Formula & Symmetry & Case & Functional & Remark & Result & measured \\
\hline
Al3 Li1 Rh1 & No. 63 & - & r2SCAN+rVV10 & - & mean interband contribution to Im ε between 800 and 2500 nm 38.3; mean absorption cross section per unit volume of a small sphere in water at wavelengths from 700 to 1350 nm 6.4 μm² per μm³; mean absorption cross section per unit volume of a small sphere in water at wavelengths from 400 to 700 nm 16.5 μm² per μm³ & - \\
Ge3 Sc1 Te6 & No. 2 & temperature: 600, bands: hse06, carriers: holes, doping: 19 & strained cells' stresses (r2SCAN+rVV10) & - & longitudinal elastic constant c$_{l}$ (input to AMSET) 42 GPa & - \\
KBrO3 & R3m & temperature: 300, mass of: K, mass: 85.5 & Boltzmann equation in r2SCAN, with K's mass set to 85.5 & - & average phonon linewidth-to-frequency ratio at 300 K from the r2SCAN Boltzmann transport equation with the mass of one element modified 26.6 % & - \\
Be1 Cu2 Sn1 Te4 & No. 82 & - & HSE06 hybrid DFT & - & highest principal lattice thermal conductivity at 300 K from the Peierls–Boltzmann equation with the HSE06 hybrid functional 8.33 W/(m K) & - \\
Mn1 O6 Sn2 & No. 136 & (110) facet & r2SCAN+U & - & ionization potential (IP) 7.56 eV & - \\
MgCdGe2P4 & I-4 & - & r2SCANh & - & ΔE$_{f}$ -0.30 eV per atom & - \\
cubic pyrochlore calcium pyrotantalate & - & (211) facet & r2SCAN meta-GGA & - & surface energy σ 1.79 J/m² & - \\
orthorhombic gadolinium chromite & - & - & r2SCAN+U & - & atomic volume 11.2 Å³ per atom & volume 11.13 Å³/atom (diffraction) \\
Ca4 O5 Sr1 & No. 12 & - & r2SCAN meta-GGA & - & κ$_{lat}$ along the a axis at 600 K from the phonon Boltzmann equation in r2SCAN 3.81 W/(m K); lattice contribution to the thermal conductivity along b at 600 K (Boltzmann transport, r2SCAN meta-GGA) 4.58 W/(m K); κ$_{L}$ along c at 600 K (r2SCAN-BTE) 3.42 W/(m K); κ-weighted median phonon MFP (r2SCAN, BTE, 600 K) 14.3 nm; κ$_{L}$ (avg., isotopically pure, 600 K, r2SCAN-BTE) 3.80 W/(m K); 4-phonon to total scattering rate ratio for heat-carrying modes (phonon BTE, r2SCAN, 600 K) 12.4 % & - \\
niobium arsenide (NbAs) & No. 62 & - & r2SCAN meta-GGA & - & net spin moment 0.00 μB/atom & - \\
Cu1 Te2 Y1 & No. 10 & - & r2SCAN+rVV10 & - & net spin moment 0.00 μB/atom & - \\
In3 N2 Sc7 & No. 65 & - & Boltzmann equation in the hybrid HSE06 & - & average frequency-normalised phonon broadening at 300 K at the HSE06 level 0.7 % & - \\
Dy1 K1 Te2 & No. 166 & (0001) facet & r2SCAN meta-GGA & - & surface energy σ 0.42 J/m² & - \\
Bi2 Br1 O4 Pr1 & No. 123 & (001) facet & r2SCAN+rVV10 & may be polar & surface energy σ 1.08 J/m² & - \\
Ag2 S1 Se2 Sn1 & No. 36 & - & Boltzmann equation in r2SCAN+rVV10 & - & mode-averaged phonon linewidth normalized by frequency at 300 K in r2SCAN with van der Waals corrections 12.1 % & - \\
Ag1 Al1 Mg2 Se4 & No. 121 & - & r2SCAN+rVV10 & - & K$_{0}$ 55 GPa & - \\
Co2 Mn5 & No. 166 & - & Meep, on r2SCAN & - & contrast of the reticle's dense line/space pattern 93.7 %; mask's best-focus shift between two pitches 11.9 nm & - \\
GeO & P212121 & - & r2SCAN meta-GGA & - & r2SCAN electron-phonon coupling constant λ at a doping of 0.05 holes per atom 0.598; ω$_{log}$ (r2SCAN, 0.05 holes/atom) 10.7 meV; T$_{c}$ (anisotropic, r2SCAN, 0.05 holes/atom) 2.1 K; superconducting T$_{c}$ at 0.05 holes/atom (r2SCAN) 2.1 K & - \\
La4 Te7 & No. 111 & - & r2SCAN+rVV10 & - & atomic volume 33.6 Å³ per atom & - \\
Ga4V2O9 & C2/m & - & r2SCAN+U & - & ρ 5.40 g cm⁻³; E$_{compound}$ − E$_{competing}$ phases 5 meV/atom & - \\
Hg2 La1 & No. 191 & - & rev-vdW-DF2 & - & ρ 11.51 g cm⁻³; E$_{compound}$ − E$_{competing}$ phases -17 meV/atom; DOS at E$_{F}$ 0.75 per eV per atom & - \\
Cu4 Rh1 & No. 87 & - & r2SCAN meta-GGA & - & λ⟨ω²⟩ 41.3 meV²; r2SCAN logarithmically averaged phonon energy ħω_log, with the spin-orbit coupling correction if any 16.8 meV & - \\
monoclinic Y$_{2}$MoO$_{6}$ & - & - & r2SCAN+U+rVV10 & without LO-TO splitting & highest-frequency Γ mode without LO–TO splitting 875 cm^-1 & - \\
1T-titanium disulfide & - & (0001) facet & r2SCAN+rVV10 & - & surface energy σ 0.18 J/m² & - \\